crystal	symmetry	case	functional	remark	result	measured
BaMnGa2Ge	P2/m	As replacing Ge (As_Ge), 1-in-6 replacement	HSE06	-	density of states within about 0.4 eV of the Fermi energy 0.291 states/eV per atom	-
L12 TiAl3 (111) surface	-	11.4 Å thick film	LDA	doubtful: it includes the strain energy of another functional's geometry	E_surf 1.18 J m-2	-
Ta4WC2N3	P3m1	neutral Ta-site vacancy (V_Ta) (site 2 of 4), 40-site supercell, all Δμ = 0 relative to the elemental phases	SevenNet-l3i5 (machine-learned potential)	-	formation energy 3.08 eV	-
TiMo4S8Se2	-	neutral Se-on-Mo antisite (site 3 of 4) in a sheet, 30-atom cell	r2SCAN	doubtful	work function Φ 5.66 eV	-
InSb4Te7	P-3m1	neutral B at an interstitial site (B_i), 36 atoms/cell	r²SCAN+D3(BJ)	-	maximum host-atom displacement 0.300 Å	-
Ti2CoZn (110) surface	P4/mmm	6.3 Å thick film	PBEsol	-	net magnetic moment μ 0.11 μB per atom	-
CsKZn2As2	P-3m1	(11-20) surface, 10.5 Å film	TASK	-	E_vac − E_CBM 1.27 eV	-
Cs2ZrBr5I	I4mm	-	HSE06	-	calculated widest gap in the density of states around EF 3.341 eV; calculated energy gap between occupied and unoccupied states 3.341 eV	-
TiPt3 (100) surface	I4/mmm	7.8 Å thick film	HISS	-	work function Φ 4.76 eV	TiPt3 (Pm-3m): work function = 5.02 eV (single crystal, (111) face, ultraviolet photoelectron spectroscopy)
Pd2Ni	C2/m	-	MS1	-	density of states within about 0.2 eV of the Fermi energy 0.917 states/eV per atom; spin polarization near EF -63.31 %; largest on-site spin moment 1.035 Bohr magnetons	-
BaRh2GaAs	I4mm	-	HSE06	doubtful: it includes the strain energy of another functional's geometry	formation energy -0.96 eV per atom	-
CaAgRhH6	F-43m	neutral Ag vacancy, 72-atom cell	AM05	-	calculated widest gap in the density of states around EF 2.298 eV; calculated energy gap between occupied and unoccupied states 0.000 eV	-
Ru4RhNi	P3m1	(11-20) surface, 6.7 Å film	HISS	-	work function Φ 4.54 eV	-
IrInO4	P21/c	neutral Li at an interstitial site (Li_i), 24-site supercell, all Δμ = 0 relative to the elemental phases	PBEsol	-	formation energy -2.22 eV	-
Au3Sn3Bi (0001) surface	R-3	12.1 Å thick film	HSE06	-	work function Φ 4.58 eV	-
Y10Ga3Bi3	P-62m	Sc replacing Y (Sc_Y) (next to 3 Bi, 2 Ga and 10 Y), 1-in-20 replacement	r2SCAN	-	length of lattice vector a 8.807 Å; cell length c 6.579 Å; mean dopant–neighbour distance over the 15 closest atoms 3.626 Å; change in average atomic volume -0.841 %	-
Zr5S8	C2/m	neutral Zr-site vacancy (V_Zr) (site 2 of 3), 26 atoms/cell	r2SCAN	-	density of states within about 0.4 eV of the Fermi energy 0.308 states/eV per atom	-
BaNiSb (001) surface	P213	3.4 Å thick film	r2SCAN	-	calculated electronic band gap 0.00 eV	-
Ru3RhAl4	P4/mmm	Cd replacing Al (Cd_Al) (next to 4 Rh and 4 Ru), 1-in-16 replacement	rVV10	-	substitution energy 2.70 eV	-
Nb2Ru	-	(001) surface slab, ~10 Å thick, outermost Nb replaced by Al	MS0	-	density of states within about 0.2 eV of the Fermi energy 0.458 states/eV per atom	-
MgS	Pmmn	neutral Mg vacancy (site 2 of 2), 72-atom cell	r²SCAN+D4	-	net spin magnetisation per cell 2 Bohr magnetons; largest on-site spin moment 0.356 Bohr magnetons	-
M-type LuTaO4	C2/c	P replacing O (P_O) (3-fold site), 1-in-16 replacement	r2SCAN	-	substitution energy 7.94 eV	-
La2Au3AgAl4	C222	Pb replacing Al (Pb_Al) (site 2 of 3), 1-in-12 replacement	optB86b-vdW	doubtful: it includes the strain energy of another functional's geometry	substitution energy 1.14 eV	-
Na2HSI	P-1	Bi replacing S (Bi_S), 1-in-6 replacement	HSE06	doubtful: the result may have an error that comes from the set-up or the analysis	largest on-site spin moment 0.057 Bohr magnetons	-